We ran r2SCAN+rVV10 on Mg substituting for Sn in ilmenite zinc tin trioxide (1/8 substitution) and found that its calculated max. energy gap near EF is 2.141 eV and its calculated E_gap (HOMO-LUMO) is 0.000 eV. When undoped ZnSnO3 (R-3) is measured, the optical gap is 3.7 eV (at an unstated temperature, by optical absorption).

When a neutral O interstitial in AlInY2N4 [Pm, no. 6] (32-atom simulation cell) is calculated with HSE, the calculated max. energy gap near EF is 2.243 eV and the calculated E_gap (HOMO-LUMO) is 2.243 eV.

When Cl substituting for O in ScInO3 [R-3] (16.7% Cl) is calculated with HSE (remark: doubtful: the run may have ended in a false, metastable or unconverged electronic or spin state), the calculated max. energy gap near EF is 2.816 eV, the net μ_spin per cell is 0.033 μB and the highest spin magnetic moment among all atomic sites is 0.015 μB.

When the neutral N vacancy (site 1 of 6) in GaIn5N6 [Cm, no. 8] (36-atom simulation cell) is calculated with GGA-PBEsol, the calculated max. energy gap near EF is 0.914 eV and the calculated E_gap (HOMO-LUMO) is 0.000 eV.